First-principles data

Calculations on orthorhombic Ti2GeSi3 [Pmmn, no. 59] with r²SCAN+DMFT at 600 K with a fixed double counting, paramagnetic yield a paramagnet's gap by DMFT of 0.0 eV, a mass enhancement by DMFT of 1.10, an electronic heat capacity coefficient γ by DMFT, per formula unit of 3.0 mJ/(mol K²), a largest instantaneous local moment along one axis by DMFT of 1.62 μB and a paramagnet's largest lasting local moment along one axis by DMFT of 0.10 μB.
Calculations on hexagonal GaMn3Nb2 [P63/mmc, no. 194] (double counting: fixed, bands: r2scan, kelvin: 600) with r²SCAN+DMFT at 600 K with a fixed double counting, paramagnetic yield a paramagnet's gap by DMFT of 0.0 eV, a paramagnet's largest lasting local moment along one axis by DMFT of 1.07 μB and a largest instantaneous local moment along one axis by DMFT of 2.28 μB.
With PBEsol+DMFT at 600 K with a fixed double counting, paramagnetic, we obtain for orthorhombic PdCoS2 [Pmmm, no. 47] (double counting: fixed, bands: pbesol, kelvin: 600) a paramagnet's gap by DMFT of 0.0 eV, a paramagnet's largest lasting local moment along one axis by DMFT of 1.11 μB and a largest instantaneous local moment along one axis by DMFT of 1.48 μB.
Calculations on CrN [P-6m2] (double counting: fixed, bands: pbesol, kelvin: 600) with PBEsol+DMFT at 600 K with a fixed double counting, paramagnetic yield a paramagnet's gap by DMFT of 0.0 eV, a mass enhancement by DMFT of 1.38, an electronic heat capacity coefficient γ by DMFT, per formula unit of 6.4 mJ/(mol K²), a paramagnet's largest lasting local moment along one axis by DMFT of 0.34 μB and a largest instantaneous local moment along one axis by DMFT of 1.95 μB.
With PBEsol+DMFT at 600 K with U = 4 eV and a fixed double counting, paramagnetic, we obtain for rhombohedral Pd6NiB [R-3, no. 148] (u: 4.0, double counting: fixed, bands: pbesol, kelvin: 600) a paramagnet's gap by DMFT of 0.0 eV, a mass enhancement by DMFT of 1.70, an electronic heat capacity coefficient γ by DMFT, per formula unit of 30.7 mJ/(mol K²), a paramagnet's largest lasting local moment along one axis by DMFT of 0.70 μB and a largest instantaneous local moment along one axis by DMFT of 1.11 μB.
With r²SCAN+DMFT at 600 K, paramagnetic, we obtain for cubic Ti3MgO6 [Ia-3, no. 206] (double counting: following, bands: r2scan, kelvin: 600) a paramagnet's gap by DMFT of 0.0 eV.
Calculations on cubic PdFeTi2 [Fm-3m, no. 225] (double counting: fixed, bands: r2scan, kelvin: 600) with r²SCAN+DMFT at 600 K with a fixed double counting, paramagnetic yield a paramagnet's gap by DMFT of 0.0 eV, a mass enhancement by DMFT of 1.20, an electronic heat capacity coefficient γ by DMFT, per formula unit of 11.7 mJ/(mol K²), a paramagnet's largest lasting local moment along one axis by DMFT of 0.21 μB and a largest instantaneous local moment along one axis by DMFT of 1.73 μB.
Calculations on tetragonal Co2Fe8Ba5As10 [I4/m, no. 87] (double counting: fixed, bands: r2scan, kelvin: 600) with r²SCAN+DMFT at 600 K with a fixed double counting, paramagnetic yield a paramagnet's gap by DMFT of 0.0 eV, a paramagnet's largest lasting local moment along one axis by DMFT of 1.02 μB and a largest instantaneous local moment along one axis by DMFT of 2.14 μB.
With PBEsol+DMFT at 600 K with a fixed double counting, paramagnetic, we obtain for tetragonal Al15BeFe4Nb4 [P-4m2, no. 115] (double counting: fixed, bands: pbesol, kelvin: 600) a paramagnet's gap by DMFT of 0.0 eV, a paramagnet's largest lasting local moment along one axis by DMFT of 1.68 μB and a largest instantaneous local moment along one axis by DMFT of 2.20 μB.
With r²SCAN+DMFT at 600 K with a fixed double counting, paramagnetic, we obtain for hexagonal Mn11Nb2Hf6 [P-6m2, no. 187] (double counting: fixed, bands: r2scan, kelvin: 600) a paramagnet's gap by DMFT of 0.0 eV and a mass enhancement by DMFT of 1.42.
With r²SCAN+DMFT at 600 K with a fixed double counting, paramagnetic, we obtain for cattierite (cobalt disulfide) (double counting: fixed, bands: r2scan, kelvin: 600) a paramagnet's gap by DMFT of 0.0 eV, a paramagnet's largest lasting local moment along one axis by DMFT of 0.75 μB and a largest instantaneous local moment along one axis by DMFT of 1.47 μB. Experimentally, CoS2 (Pa-3) has a band gap of 0 eV (a metal, no gap).
With PBEsol+DMFT at 600 K with a fixed double counting, paramagnetic, we obtain for trigonal Nb5Ti2ScS12 [P321, no. 150] (double counting: fixed, bands: pbesol, kelvin: 600) a paramagnet's gap by DMFT of 0.0 eV, a mass enhancement by DMFT of 1.79, an electronic heat capacity coefficient γ by DMFT, per formula unit of 36.5 mJ/(mol K²), a paramagnet's largest lasting local moment along one axis by DMFT of 0.63 μB and a largest instantaneous local moment along one axis by DMFT of 1.67 μB.
Calculations on orthorhombic AlFeTi [Imma, no. 74] (double counting: fixed, bands: r2scan, kelvin: 600) with r²SCAN+DMFT at 600 K with a fixed double counting, paramagnetic yield a paramagnet's gap by DMFT of 0.0 eV, a paramagnet's largest lasting local moment along one axis by DMFT of 0.80 μB and a largest instantaneous local moment along one axis by DMFT of 1.91 μB.
Calculations on tetragonal Be9Co2Ge [P-4m2, no. 115] (double counting: fixed, bands: r2scan, kelvin: 600) with r²SCAN+DMFT at 600 K with a fixed double counting, paramagnetic yield a paramagnet's gap by DMFT of 0.0 eV, a mass enhancement by DMFT of 1.21, an electronic heat capacity coefficient γ by DMFT, per formula unit of 4.1 mJ/(mol K²), a paramagnet's largest lasting local moment along one axis by DMFT of 0.07 μB and a largest instantaneous local moment along one axis by DMFT of 1.27 μB.
With PBEsol+DMFT at 600 K with a fixed double counting, paramagnetic, we obtain for K4V7CuAs8 [C2] (double counting: fixed, bands: pbesol, kelvin: 600) a paramagnet's gap by DMFT of 0.0 eV, a mass enhancement by DMFT of 2.24, an electronic heat capacity coefficient γ by DMFT, per formula unit of 125.6 mJ/(mol K²), a paramagnet's largest lasting local moment along one axis by DMFT of 1.18 μB and a largest instantaneous local moment along one axis by DMFT of 2.18 μB.
With PBEsol+DMFT at 600 K with a fixed double counting, paramagnetic, we obtain for tetragonal Mn4Ti5 [I4/mmm, no. 139] (double counting: fixed, bands: pbesol, kelvin: 600) a paramagnet's gap by DMFT of 0.0 eV, a mass enhancement by DMFT of 1.50, an electronic heat capacity coefficient γ by DMFT, per formula unit of 39.6 mJ/(mol K²), a paramagnet's largest lasting local moment along one axis by DMFT of 0.80 μB and a largest instantaneous local moment along one axis by DMFT of 2.16 μB.
Calculations on hexagonal SnCo [P6/mmm, no. 191] (double counting: fixed, bands: r2scan, kelvin: 600) with r²SCAN+DMFT at 600 K with a fixed double counting, paramagnetic yield a paramagnet's gap by DMFT of 0.0 eV, a mass enhancement by DMFT of 1.44, an electronic heat capacity coefficient γ by DMFT, per formula unit of 3.5 mJ/(mol K²), a paramagnet's largest lasting local moment along one axis by DMFT of 0.21 μB and a largest instantaneous local moment along one axis by DMFT of 1.39 μB. In the lab, SnCo (P6/mmm) shows a band gap of 0 eV (metallic, no gap).
Calculations on tetragonal CoLaSi [P4/nmm, no. 129] (double counting: fixed, kelvin: 600) with r²SCAN+DMFT at 600 K with a fixed double counting, paramagnetic yield a paramagnet's gap by DMFT of 0.0 eV.
Calculations on Sr3Cr4O12 [Im-3m] (double counting: following, bands: r2scan, kelvin: 600) with r²SCAN+DMFT at 600 K, paramagnetic yield a paramagnet's gap by DMFT of 0.0 eV, a paramagnet's largest lasting local moment along one axis by DMFT of 0.77 μB and a largest instantaneous local moment along one axis by DMFT of 1.92 μB.
With r²SCAN+DMFT at 600 K with a fixed double counting, paramagnetic, we obtain for monoclinic TcRuO4 [P21, no. 4] (double counting: fixed, bands: r2scan, kelvin: 600) a paramagnet's gap by DMFT of 0.0 eV, a paramagnet's largest lasting local moment along one axis by DMFT of 0.50 μB and a largest instantaneous local moment along one axis by DMFT of 1.79 μB.
With PBEsol+DMFT at 600 K with U = 10 eV, J = 1.3 eV and a fixed double counting, paramagnetic, we obtain for orthorhombic PdCo2S4 [Imma, no. 74] (u: 10.0, j: 1.3, double counting: fixed, bands: pbesol, kelvin: 600) a paramagnet's gap by DMFT of 0.0 eV, a mass enhancement by DMFT of 1.61, an electronic heat capacity coefficient γ by DMFT, per formula unit of 13.3 mJ/(mol K²), a paramagnet's largest lasting local moment along one axis by DMFT of 0.57 μB and a largest instantaneous local moment along one axis by DMFT of 1.67 μB.
Calculations on monoclinic Au8Pd3 [C2/m, no. 12] with r²SCAN+DMFT at 600 K with a fixed double counting, paramagnetic yield a paramagnet's gap by DMFT of 0.0 eV, a mass enhancement by DMFT of 1.00, an electronic heat capacity coefficient γ by DMFT, per formula unit of 6.1 mJ/(mol K²), a largest instantaneous local moment along one axis by DMFT of 0.57 μB and a paramagnet's largest lasting local moment along one axis by DMFT of 0.00 μB.
Calculations on orthorhombic Ni3La4Ca2N6 [Immm, no. 71] (double counting: fixed, bands: pbesol, kelvin: 600) with PBEsol+DMFT at 600 K with no U on the anions and a fixed double counting, paramagnetic yield a paramagnet's gap by DMFT of 0.0 eV, a mass enhancement by DMFT of 1.61, an electronic heat capacity coefficient γ by DMFT, per formula unit of 28.2 mJ/(mol K²), a paramagnet's largest lasting local moment along one axis by DMFT of 0.33 μB and a largest instantaneous local moment along one axis by DMFT of 1.09 μB.
Calculations on Hf5NbC6 [C2/m] with r²SCAN+DMFT at 600 K with a fixed double counting, paramagnetic yield a paramagnet's gap by DMFT of 0.0 eV, a mass enhancement by DMFT of 1.01, an electronic heat capacity coefficient γ by DMFT, per formula unit of 5.0 mJ/(mol K²), a largest instantaneous local moment along one axis by DMFT of 1.63 μB and a paramagnet's largest lasting local moment along one axis by DMFT of 0.00 μB.
With PBEsol+DMFT at 600 K with a fixed double counting, paramagnetic, we obtain for monoclinic AlMn3Ti2 [C2/m, no. 12] (double counting: fixed, bands: pbesol, kelvin: 600) a paramagnet's gap by DMFT of 0.0 eV, a mass enhancement by DMFT of 2.00, an electronic heat capacity coefficient γ by DMFT, per formula unit of 31.9 mJ/(mol K²), a paramagnet's largest lasting local moment along one axis by DMFT of 1.04 μB and a largest instantaneous local moment along one axis by DMFT of 2.33 μB.
With r²SCAN+DMFT at 600 K with a fixed double counting, paramagnetic, we obtain for orthorhombic Al2Fe3B2 [Cmmm, no. 65] a paramagnet's gap by DMFT of 0.0 eV, a largest instantaneous local moment along one axis by DMFT of 1.75 μB and a paramagnet's largest lasting local moment along one axis by DMFT of 0.58 μB.
Calculations on L21 ZnCo2Ge (double counting: fixed, bands: pbesol, kelvin: 600) with PBEsol+DMFT at 600 K with a fixed double counting, paramagnetic yield a paramagnet's gap by DMFT of 0.0 eV, a mass enhancement by DMFT of 1.54, an electronic heat capacity coefficient γ by DMFT, per formula unit of 9.9 mJ/(mol K²), a paramagnet's largest lasting local moment along one axis by DMFT of 0.23 μB and a largest instantaneous local moment along one axis by DMFT of 1.35 μB.
With r²SCAN+DMFT at 600 K with a fixed double counting, paramagnetic, we obtain for cubic Ga2CoMn3Ti2 [Pn-3m, no. 224] (double counting: fixed, bands: r2scan, kelvin: 600) a paramagnet's gap by DMFT of 0.0 eV, a paramagnet's largest lasting local moment along one axis by DMFT of 1.36 μB and a largest instantaneous local moment along one axis by DMFT of 2.35 μB.
Calculations on LuCoTl2 [Pmma] (double counting: fixed, bands: r2scan, kelvin: 600) with r²SCAN+DMFT at 600 K with a fixed double counting, paramagnetic yield a paramagnet's gap by DMFT of 0.0 eV, a paramagnet's largest lasting local moment along one axis by DMFT of 0.70 μB and a largest instantaneous local moment along one axis by DMFT of 1.54 μB.
Calculations on monoclinic Mn4As3 [C2/m, no. 12] with PBEsol+DMFT at 600 K with a fixed double counting, paramagnetic yield a paramagnet's gap by DMFT of 0.0 eV, a largest instantaneous local moment along one axis by DMFT of 3.72 μB and a lasting local moment by DMFT of 3.56 μB.
With r²SCAN+DMFT at 600 K with a fixed double counting, paramagnetic, we obtain for cubic BiTi3N [Pm-3m, no. 221] (double counting: fixed, bands: r2scan, kelvin: 600) a paramagnet's gap by DMFT of 0.0 eV, a paramagnet's largest lasting local moment along one axis by DMFT of 0.47 μB and a largest instantaneous local moment along one axis by DMFT of 1.62 μB.
With r²SCAN+DMFT at 600 K with a fixed double counting, paramagnetic, we obtain for hexagonal MoBaO3 [P63/mmc, no. 194] (double counting: fixed, bands: r2scan, kelvin: 600) a paramagnet's gap by DMFT of 0.0 eV.